{"compound": "B2 RhHf", "method": "BEEF-vdW", "volume per atom [A^3/atom]": 17.6, "experiment": "volume 16.80 Å³/atom (diffraction)"}
{"compound": "monoclinic NiPS3", "space_group": "#12", "method": "B3LYP", "remark": "it relaxed far from the starting structure", "volume per atom [A^3/atom]": 34.4}
{"compound": "Tl3AsS4 fangite", "method": "DFT-HSE06", "volume per atom [A^3/atom]": 29.9, "experiment": "volume 27.39 Å³/atom (diffraction)"}
{"compound": "KI", "space_group": "Fm-3m", "method": "PBE0", "volume per atom [A^3/atom]": 45.6, "experiment": "volume 44.09 Å³/atom (diffraction)"}